DFT results

With EAM (force field), we obtain for trigonal Ti₂AgAl₃ (P3m1, trigonal) (remark: without LO-TO splitting) an ω_max(Γ) of 285 cm-1.
Calculations on PdCo2Ge2 (P4/mbm) with PET-OMat-S (machine-learned potential) (remark: without LO-TO splitting) yield an ω_max(Γ) of 298 cm-1.
Calculations on AuInSn (F-43m) with LDA (remark: without LO-TO splitting) yield an ω_max(Γ) of 129 cm-1.
With PBEsol, we obtain for monoclinic Cr₃Rh₇ (C2/m, monoclinic) (remark: not the ground state; without LO-TO splitting) an ω_max(Γ) of 254 cm-1.
Calculations on AuCu2In4 (C2/m) with PET-MAD-S 1.6 (machine-learned potential) (remark: without LO-TO splitting) yield an ω_max(Γ) of 175 cm-1.
With MACE-MPA-0+D3(BJ) (machine-learned potential), we obtain for monoclinic WMoSSe₃ (P2/m, monoclinic) (remark: without LO-TO splitting) an ω_max(Γ) of 378 cm-1.
With PBEsol, we obtain for tetragonal Ta₃W₄Mo (P4/mmm, tetragonal) (remark: without LO-TO splitting) an ω_max(Γ) of 256 cm-1.
Calculations on tetragonal Mn₅Si (P4/mmm, tetragonal) with MACE-MPA-0 (machine-learned potential) (remark: without LO-TO splitting) yield an ω_max(Γ) of 260 cm-1.
Calculations on tetragonal LaAgOSe (P4/nmm, tetragonal) with MACE-MPA-0 (machine-learned potential) (remark: without LO-TO splitting) yield an ω_max(Γ) of 423 cm-1.
With MACE-MPA-0 (machine-learned potential), we obtain for rhombohedral Cd₂HgO₃ (R3̄m, rhombohedral) (remark: without LO-TO splitting) an ω_max(Γ) of 624 cm-1.
With MEAM (force field), we obtain for tetragonal Co₆Pd (I4/mmm, tetragonal) (remark: without LO-TO splitting) an ω_max(Γ) of 297 cm-1.
Calculations on YBiO4 (C2/c) with MACE-MPA-0+D3(BJ) (machine-learned potential) (remark: without LO-TO splitting) yield an ω_max(Γ) of 566 cm-1.
Calculations on tetragonal HfNbIn (I4mm, tetragonal) with PBEsol (remark: without LO-TO splitting) yield an ω_max(Γ) of 181 cm-1.
With PBEsol, we obtain for Ca4Pd2Au (R-3m) (remark: without LO-TO splitting) an ω_max(Γ) of 213 cm-1.
Calculations on HfTi2Se6 (P-31m) with rVV10 (remark: without LO-TO splitting) yield an ω_max(Γ) of 257 cm-1.
With PBEsol, we obtain for hexagonal Ni₂AuIn (P6mm, hexagonal) (remark: without LO-TO splitting) an ω_max(Γ) of 277 cm-1.
In the lab, GaSe0.75S0.25 (alloy, P-6m2) shows a highest zone-centre phonon of 324.9 cm⁻¹ (300 K, Raman scattering). With PET-OMat-S+D3(BJ) (machine-learned potential), we obtain for orthorhombic ordered GaSe₀.₇₅S₀.₂₅ (Pmc2₁, orthorhombic) (remark: without LO-TO splitting) an ω_max(Γ) of 317 cm-1.
Calculations on tetragonal Pt₅NiGeSi₂ (I4̄m2, tetragonal) with PBEsol (remark: without LO-TO splitting) yield an ω_max(Γ) of 407 cm-1.
With r2SCAN, we obtain for monoclinic IrPdSi₂ (P2₁/m, monoclinic) (remark: without LO-TO splitting) an ω_max(Γ) of 431 cm-1.
Calculations on orthorhombic HgGeSe (Pmn2₁, orthorhombic) with PBEsol (remark: without LO-TO splitting) yield an ω_max(Γ) of 191 cm-1.
With PBEsol, we obtain for tetragonal Mo₂VO₆ (P4₂/mnm, tetragonal) (remark: doubtful; without LO-TO splitting) an ω_max(Γ) of 764 cm-1.
With PBEsol, we obtain for cubic Mg₆Si₂N (Fm3̄m, cubic) (remark: without LO-TO splitting) an ω_max(Γ) of 534 cm-1.
Calculations on V3W2Mo3 (Immm) with PBEsol (remark: without LO-TO splitting) yield an ω_max(Γ) of 293 cm-1.
Calculations on tetragonal Mg₂Ru₂Sn (P4/mbm, tetragonal) with PBEsol (remark: without LO-TO splitting) yield an ω_max(Γ) of 271 cm-1.
Calculations on Ti2RuNi2Al5 (P4/mmm) with MACE-MPA-0 (machine-learned potential) (remark: without LO-TO splitting) yield an ω_max(Γ) of 353 cm-1.
Calculations on monoclinic ordered MoSe₁.₆Te₀.₄ (Cm, monoclinic) with PET-MAD-S 1.6+D3(BJ) (machine-learned potential) (remark: without LO-TO splitting) yield an ω_max(Γ) of 347 cm-1.
With PET-MAD-S 1.6 (machine-learned potential), we obtain for monoclinic Ti₄MoBi (C2/m, monoclinic) (remark: without LO-TO splitting) an ω_max(Γ) of 287 cm-1.
With PBEsol, we obtain for trigonal Ti₆Sn₂O (P3̄m1, trigonal) (remark: without LO-TO splitting) an ω_max(Γ) of 510 cm-1.
With PBEsol, we obtain for tetragonal ZrIn₂Al (I4/mmm, tetragonal) (remark: without LO-TO splitting) an ω_max(Γ) of 276 cm-1.
With MACE-MPA-0 (machine-learned potential), we obtain for tetragonal AlZrTaO₆ (P4₂nm, tetragonal) (remark: without LO-TO splitting) an ω_max(Γ) of 797 cm-1.
Calculations on SrNiCu2Ga4 (R-3m) with PBEsol (remark: without LO-TO splitting) yield an ω_max(Γ) of 208 cm-1.
Calculations on K2MnCl4Br2 (I4/mmm) with PBEsol (remark: without LO-TO splitting) yield an ω_max(Γ) of 347 cm-1.